[HSE06] Zn4GeSe5 in I4: density = 5.811 g/cm3, mean distance to the closest neighbouring atom = 2.485 Å, a-axis lattice constant = 8.215 Å, unit cell dimension c = 6.173 Å, Zn-site bond length averaged over the 6 nearest neighbours = 2.780 Å
[MACE-MPA-0 (machine-learned potential)] HgMg3S2Te2 in P3m1: c44 = 12.94 GPa, polycrystalline Poisson's ratio ν (Hill average) = 0.339, longitudinal wave speed c_L in a polycrystal = 3.770 km/s, v_t (polycrystal) = 1.862 km/s, Debye temperature derived from elastic moduli = 201.7 K
[r2SCAN] Fe3CoB2 in Fmm2 (remark: without LO-TO splitting): top zone-centre optical mode = 580 1/cm
[r2SCAN] Ti2ZnSn in C2/m: volume = 17.0 Å^3/atom
[r2SCAN] PbNb2O6 in C2/m: volume = 14.9 Å^3/atom [experimental value: PbNb2O6 (R3m): volume = 13.62 Å³/atom (diffraction)]
[HSE06] Sc4As3Se in Pm-3m: near-Fermi-level density of states (DOS, window half-width ≈ 0.2 eV) = 0.181 states/eV per atom
[HSE06] Ir2SnPb3 in Pn-3m: v_t (polycrystal) = 1.478 km/s, Debye temperature derived from elastic moduli = 173.7 K
[PET-OMat-S (machine-learned potential)] SrMgAg2Si2 in P-3m1: softest optical mode frequency at q = 0 (negative if unstable) = 65.27 1/cm